Formula  Space group  Theory  V_MLIP (MLIP-relaxed geometry, not DFT-relaxed) [A^3/atom]  MLFF formation energy E_form of the MLFF-optimised structure without DFT re-optimisation [eV atom⁻¹]  MLIP energy above competing phases (MLIP-relaxed structure, no DFT relaxation) [meV/atom]  expt.
LaAl3  Cmcm, orthorhombic  a learned potential, on a structure that the potential relaxed and DFT didn't  22.18  -0.477  13  LaAl3 (P63/mmc): formation enthalpy -176 kJ/mol (powder, direct calorimetry)
Y3CuAgAs4  R3m  a learned potential, on a structure that the potential relaxed and DFT didn't  21.76  -1.114  99  -
OsC2O2IBr  Cc, monoclinic  a learned potential, on a structure that the potential relaxed and DFT didn't  20.34  -0.613  59  -
LiMgBeInTe4  I-4, tetragonal  a learned potential, on a structure that the potential relaxed and DFT didn't  29.20  -0.758  22  -
Si2OS3  I41/acd, tetragonal  a learned potential, on a structure that the potential relaxed and DFT didn't  22.34  -1.331  57  -
AuReN2  P63/mmc, hexagonal  a learned potential, on a structure that the potential relaxed and DFT didn't  11.53  0.166  190  -
LaY2Al2O6N  I4mm, tetragonal  a learned potential, on a structure that the potential relaxed and DFT didn't  11.02  -3.426  75  -
Hf15Pd2Ge9  P63/mmc  a learned potential, on a structure that the potential relaxed and DFT didn't  18.54  -0.716  75  -
OsC2O2I2  Fdd2, orthorhombic  a learned potential, on a structure that the potential relaxed and DFT didn't  21.77  -0.573  61  -
FeAlB6  Pmmn, orthorhombic  a learned potential, on a structure that the potential relaxed and DFT didn't  7.76  -0.021  100  -
Ni6Pd2Hg2Zn5Al2  Cmmm, orthorhombic  a learned potential, on a structure that the potential relaxed and DFT didn't  13.26  -0.406  28  -
Y4C3  I-43d  a learned potential, on a structure that the potential relaxed and DFT didn't  17.05  -0.421  25  -